Computed values

Ba2LiO2F in R-3m / DFT (PBEsol) / volume per atom 21.0 Å^3/atom
triclinic C14H4S12 in P-1, no. 2, +3% uniaxial strain along [010] / r²SCAN+D3(BJ) (remark: doubtful: the cells may differ in a second way, such as a distortion that only some of them made, so their differences needn't come from the stated change) / volume per atom 15.4 Å^3/atom; vs experiment: unstrained C14H4S12 (P-1): volume = 15.67 Å³/atom (292 K, diffraction)
BaNiCu2 in R3m, +2% biaxial strain in the (0001) plane / r2SCAN meta-GGA / volume per atom 21.2 Å^3/atom
Cr2Ir in Fd-3m / r2SCAN meta-GGA / volume per atom 12.2 Å^3/atom
monoclinic Pt2PSb2Cl in P2_1, no. 4 / PET-OMat-S (machine-learned potential) / volume per atom 21.2 Å^3/atom
tetragonal ZrNbSi2Bi2 in P4mm, no. 99, +1.2% uniaxial strain along [001] / PET-MAD-S 1.6 (machine-learned potential) / volume per atom 20.7 Å^3/atom
monoclinic LiGaSTe in Cc, no. 9 / DFT (PBEsol) / volume per atom 24.1 Å^3/atom
cubic Pb3ZnS4 in P-43m, no. 215 / HSE06 hybrid DFT / volume per atom 31.3 Å^3/atom
CCl3F in Pnma / PET-MAD-S 1.6+D3(BJ) (machine-learned potential) / volume per atom 22.5 Å^3/atom
hexagonal Hf3C2Sb in P6_3/mmc, no. 194, +1.5% biaxial strain in the (0001) plane / DFT (PBEsol) / volume per atom 15.6 Å^3/atom
monoclinic Sb2STe2 in P2/m, no. 10, +1% uniaxial strain along [010] / HSE06+D3 / volume per atom 30.0 Å^3/atom
orthorhombic SrS3 in Aea2, no. 41, -2.4% biaxial strain in the (001) plane / DFT (PBEsol) / volume per atom 23.5 Å^3/atom
L12 TiPd3, -2.4% biaxial strain in the (111) plane / MEAM (force field) / volume per atom 14.5 Å^3/atom; vs experiment: unstrained TiPd3 (Pm-3m): volume = 13.94 Å³/atom (diffraction)
orthorhombic Cu2ZnPbS2Se2 in Fmm2, no. 42 / BEEF-vdW / volume per atom 23.6 Å^3/atom
SnMn4Se2Te3 in I-4m2 / MACE-MPA-0 (machine-learned potential) / volume per atom 31.8 Å^3/atom
hexagonal UAgGa in P6_3/mmc, no. 194 / SCAN+rVV10 / volume per atom 18.9 Å^3/atom